Calculated properties

AgCuGaBS4 (space group Pc) / HSE06 / calculated smallest direct band-gap energy E_g,dir 2.96 eV
MgSiSe3 (space group Cmc21) / HSE06 / calculated smallest direct band-gap energy E_g,dir 2.06 eV / calculated band gap including spin-orbit coupling 2.01 eV
MoSi2N4 (space group R3m, #160) / HSE06 / calculated smallest direct band-gap energy E_g,dir 2.61 eV / calculated band gap including spin-orbit coupling 2.26 eV; vs expt.: MoSi2N4 (P-6m2): band gap 1.94 eV (film, 2D layer grown by CVD)
Ca3Cd(O2)4 (space group R-3, #148) / HSE06 / calculated smallest direct band-gap energy E_g,dir 4.98 eV / calculated band gap including spin-orbit coupling 4.81 eV / ρ 3.82 g/cm^3 / energy relative to competing phases 91 meV per atom
InGaN2 (space group P-4m2, #115) / HSE06 / calculated smallest direct band-gap energy E_g,dir 0.76 eV / calculated band gap including spin-orbit coupling 0.76 eV; vs expt.: In0.5Ga0.5N (alloy, wurtzite, P63mc): band gap 1.75 eV (film, 295 K, optical absorption)
TaMoO4 (space group I4_1md, #109) / HSE06 / calculated smallest direct band-gap energy E_g,dir 1.76 eV / ρ 7.98 g/cm^3
BiInTeO6 (space group P-31c, #163) / HSE06 / calculated smallest direct band-gap energy E_g,dir 3.68 eV / calculated band gap including spin-orbit coupling 2.93 eV
Ca7TiN6 (space group Ibam, #72) / HSE06 / calculated smallest direct band-gap energy E_g,dir 2.50 eV
Sr3Al2Si3O12 (space group Ia-3d, #230) / HSE06 / calculated smallest direct band-gap energy E_g,dir 6.40 eV
Ga2Si2O7 (space group C2/m, #12) / HSE06 / calculated smallest direct band-gap energy E_g,dir 5.74 eV / calculated band gap including spin-orbit coupling 5.74 eV / ρ 4.47 g/cm^3 / energy relative to competing phases 75 meV per atom
Tl4Ca8FeTiTa10O39 (space group P1, #1) / HSE06 / calculated smallest direct band-gap energy E_g,dir 1.84 eV
V2O5·3H2O (space group C2, #5) / HSE06 / calculated smallest direct band-gap energy E_g,dir 3.98 eV